Simulation summary

PET-OMat-S (machine-learned potential) run on Ti2IrNiGe2 (Pmn21) finished: lowest optical phonon at the zone centre (negative if imaginary) = 70.32 cm⁻¹
AM05 run on ZrTa2C3 (Immm) (remark: doubtful: it includes the strain energy of another functional's geometry) finished: formation energy = -0.81 eV per atom
GGA-PBEsol run on (110)-oriented tetragonal Pb₅S₄Te surface (I4/m), 13.4 Å thick film finished: mean distance to the nearest neighbour = 2.770 Å, distance between the film's outermost nuclei = 11.90 Å, shortest distance between two atoms = 2.668 Å
HSE run on ZrTiO4 (I-4m2), (100) surface, 5.8 Å film finished: computed band gap = 4.22 eV; vs experimental value: bulk ZrTiO4 (alloy, Pbcn): band gap 3.65 eV (diffuse reflectance at room temperature)
GGA-PBE run on cubic Li₄NaAg₃S₄ (P4̄3m) finished: electron effective mass = 0.20 electron masses
GGA-PBEsol run on trigonal Ti₃NbAl₂C₂ (P3m1), neutral interstitial Nb, 32-atom host supercell, chemical potentials taken from the elemental phases (remark: doubtful: it includes the strain energy of another functional's geometry) finished: formation energy = 3.62 eV
r²SCAN run on GeSb₂Te₄, ultrathin sheet (remark: doubtful) finished: ionization energy = 5.30 eV
GGA-PBEsol run on trigonal Ge₇C (P3̄m1), neutral Ge vacancy (site 5 of 7), 48-atom supercell finished: mean outward shift of the defect site's first shell of neighbours = -0.473 Å, largest shift of a host atom = 0.510 Å
r²SCAN run on Sc2InGaO6 (R3) finished: lattice constant a = 5.301 Å, lattice constant c = 14.21 Å
AM05 run on Ru, (101̄0)-cut slab, approximately 12 Å thick, with Ir on the outermost Ru sites finished: density of states within about 0.2 eV of the Fermi level = 1.077 states/eV per atom
GGA-PBEsol run on (100)-oriented monoclinic Ni₂GeSi surface (P2₁), 9.2 Å thick film finished: mean distance to the nearest neighbour = 2.329 Å, distance between the film's outermost nuclei = 8.056 Å, shortest distance between two atoms = 2.242 Å
r²SCAN run on CdMnSe2 (Cm), neutral H interstitial, 32-atom cell finished: net spin moment of the cell = 1 μB, largest spin moment on one atom = 4.319 μB
SevenNet-l3i5 (machine-learned potential) run on NiPtAg6Cu8 (Pm) finished: volume = 14.5 Å³ per atom
GGA-PBEsol run on hexagonal TaN (P6₃/mmc) finished: density of states within about 0.2 eV of the Fermi level = 0.233 states/eV per atom, mean Fermi velocity = 5.420 10⁵ m/s
GGA-PBEsol run on B3BiAsSb (P3m1) finished: volume = 17.1 Å³ per atom
GGA-PBEsol run on (112̄0)-oriented hexagonal NbP surface (P6̄m2), 6.6 Å thick film finished: mean distance to the nearest neighbour = 2.462 Å, distance between the film's outermost nuclei = 4.921 Å, shortest distance between two atoms = 2.434 Å
GGA-PBEsol run on Pt2GaSb (Pmn21), (100) surface, 3.8 Å film finished: work function = 4.41 eV
AM05 run on monoclinic SnSi₅C₆ (Cm) finished: computed widest gap near the Fermi level = 1.855 eV, computed gap between filled and empty levels = 1.855 eV
GGA-PBEsol run on WP2 (C2/m), (100) surface, 7.4 Å film finished: mean distance to the nearest neighbour = 2.414 Å, distance between the film's outermost nuclei = 5.711 Å, shortest distance between two atoms = 2.266 Å
GGA-PBEsol run on Sr5Ta2Nb2O15 (P-3m1) finished: elastic constant C33 = 199.5 GPa, elastic constant C44 = 31.30 GPa, highest zone-centre vibration of the computed cell = 882.6 cm⁻¹
GGA-PBE run on Ti₃AlC₂ MAX phase, N substituting for C, substitution level 1/16 finished: density of states within about 0.4 eV of the Fermi level = 0.330 states/eV per atom
vdW-DF-cx run on (112̄0)-oriented rhombohedral ScInO₃ surface (R3c), 8.0 Å thick film finished: computed smallest direct gap = 2.370 eV
r²SCAN+SOC run on trigonal TaW₂Mo₂C₅ (P3m1), Mn substituting for W (site 1 of 2), 25% Mn doping finished: density of states within about 0.4 eV of the Fermi level = 0.328 states/eV per atom
TPSS run on (110)-oriented tetragonal Pb₂TeS surface (P4/mmm), 12.6 Å thick film finished: electron affinity = 3.82 eV
GGA-PBE run on TiAl2 (Cmmm), Ta substituting for Ti, 1 in 12 finished: density of states within about 0.4 eV of the Fermi level = 0.478 states/eV per atom
GGA-PBEsol run on Fe4Co (C2/m), (001) surface, 10.3 Å film (remark: doubtful) finished: mean distance to the nearest neighbour = 2.350 Å, distance between the film's outermost nuclei = 9.026 Å, shortest distance between two atoms = 2.327 Å
MEAM (force field) run on monoclinic CoNi₂Al₃ (P2₁/m) (remark: doubtful: it relaxed to a cell whose proportions differ from the given one's by over 8%) finished: volume = 12.0 Å³ per atom
GGA-PBEsol run on tetragonal PbZrO₃ (P4mm) finished: lattice constant a = 4.117 Å, lattice constant c = 4.254 Å, density = 7.977 g/cm³, mean distance to the nearest neighbour = 2.134 Å, mean distance from Zr to its 6 nearest neighbours = 2.099 Å; vs experimental value: PbZrO3 (Pbam): density 8.3 g/cm³
RPBE run on orthorhombic Cd₂ZnTe₃ (Cmc2₁) finished: hole mass (harmonic mean over directions) = 0.223 m_e
r²SCAN run on orthorhombic WMo (Cmmm) finished: density of states within about 0.2 eV of the Fermi level = 0.483 states/eV per atom, mean Fermi velocity = 7.997 10⁵ m/s
PW91 run on Ba6SiGeI4 (Fdd2), (010) surface, 7.1 Å film finished: computed smallest direct gap = 0.814 eV
GGA-PBEsol run on monoclinic In₄GaP₂Sb₃ (Cm) finished: formation energy = -0.09 eV per atom